Ta3NbC4 (C2/m), -0.5% uniaxial strain along [001]
functional: PET-OMat-S (machine-learned potential)
V/N: 11.3 A^3/atom

LaNbO4 (P-4m2, tetragonal)
functional: r²SCAN
V/N: 12.6 A^3/atom
experiment: LaNbO4 (C2/c): volume = 13.95 Å³/atom (diffraction)

trigonal Te (P3_221, trigonal)
functional: optB86b-vdW
V/N: 33.3 A^3/atom
experiment: volume = 33.94 Å³/atom (diffraction)

Ge5Si (P3m1, trigonal), pressure: 1.5 GPa
functional: Tersoff (force field)
V/N: 21.8 A^3/atom